Simulation summary

Ba4IrO6(O2) (space group P3121) by r²SCAN → formation energy per atom -2.22 eV per atom
MnNi₄ (space group I4/m, No. 87) by r²SCAN → formation energy per atom -0.11 eV per atom
Y₈Si (space group Cmcm, No. 63) by r²SCAN → formation energy per atom -0.17 eV per atom
BaCrAs (space group P4/nmm, No. 129) by r²SCAN+rVV10 → formation energy per atom -0.78 eV per atom
YMn₃O₅ (space group P3m1, No. 156) by r²SCAN → formation energy per atom -2.51 eV per atom
YAu₃S₃ (space group R-3c, No. 167) by r²SCAN+rVV10 → formation energy per atom -0.82 eV per atom
NiAl₂O₅ (space group P4/mmm, No. 123) by r²SCAN+U → formation energy per atom -2.09 eV per atom
Ca5P3 (space group P63/mcm) by r²SCAN+rVV10 → formation energy per atom -1.28 eV per atom
Sc₃BSe₆ (space group P-6m2, No. 187) by r²SCAN+rVV10 → formation energy per atom -1.25 eV per atom
ZrTiO₄ (space group C2/m, No. 12) by r²SCAN → formation energy per atom -3.46 eV per atom; vs experiment: ZrTiO4 (alloy, Pbcn): formation enthalpy = -2024 kJ/mol, or -3.497 eV/atom (298 K, oxide-melt solution calorimetry)
Au₅VO₄ (space group I-4m2, No. 119) by r²SCAN+U → formation energy per atom -0.58 eV per atom
Au2Sc2SnS4 (space group Cm) by r²SCAN+rVV10 → formation energy per atom -1.29 eV per atom
HgZn₃S₄ (space group Pmn2₁, No. 31) by r²SCAN → formation energy per atom -0.78 eV per atom
Nb₃NiSi₂ (space group Pmm2, No. 25) by r²SCAN → formation energy per atom -0.61 eV per atom
Cu3NiO5 (space group P-1) by r²SCAN+U → formation energy per atom -0.77 eV per atom
TiMoFeRu₃GaGe (space group P4/nmm, No. 129) by r²SCAN → formation energy per atom -0.35 eV per atom
AlMoO3(PO4) (space group P213) by r²SCAN+rVV10 → formation energy per atom -2.53 eV per atom
MgW₂CoP₄ (space group P-6m2, No. 187) by r²SCAN+rVV10 → formation energy per atom -0.54 eV per atom
ScNi5 (space group P6/mmm) by r²SCAN → formation energy per atom -0.26 eV per atom
W₂MnB₄ (space group Immm, No. 71) by r²SCAN → formation energy per atom -0.30 eV per atom
SrCaSc₂O₅ (space group Pnma, No. 62) by r²SCAN → formation energy per atom -3.51 eV per atom
VMnIn₂ (space group P4/mbm, No. 127) by r²SCAN → formation energy per atom -0.02 eV per atom
CuAl₂O₄ (space group I4₁/amd, No. 141) by r²SCAN+U → formation energy per atom -2.62 eV per atom; vs experiment: CuAl2O4 (Fd-3m): formation enthalpy = -1823 kJ/mol (298 K)
BiNbSb₂Te₆ (space group P-3m1, No. 164) by r²SCAN+rVV10 → formation energy per atom -0.14 eV per atom
BaLa₅Ga₃ (space group Pnma, No. 62), ISPIN = 1 by r²SCAN → formation energy per atom -0.45 eV per atom
tetragonal Ruddlesden–Popper La₄Ni₃O₁₀ by r²SCAN → formation energy per atom -2.68 eV per atom
In₂Al (space group P-3, No. 147) by r²SCAN → formation energy per atom 0.01 eV per atom
Co₂TiSi (space group P6₃/mmc, No. 194) by r²SCAN → formation energy per atom -0.49 eV per atom; vs experiment: Co2TiSi (Fm-3m): formation enthalpy = -245 kJ/mol (give or take 0.018, at 298 K, by direct synthesis calorimetry)
BaWF₈ (space group P-42m, No. 111) by r²SCAN → formation energy per atom -3.29 eV per atom
hexagonal YGaO3 (space group P63cm) by r²SCAN → formation energy per atom -2.99 eV per atom
Cu₃Si₂Bi₃ (space group Pm, No. 6) by r²SCAN+rVV10 → formation energy per atom 0.03 eV per atom
Mn₈Ni₆ZnGaSb₈ (space group F-43m, No. 216) by r²SCAN → formation energy per atom -0.26 eV per atom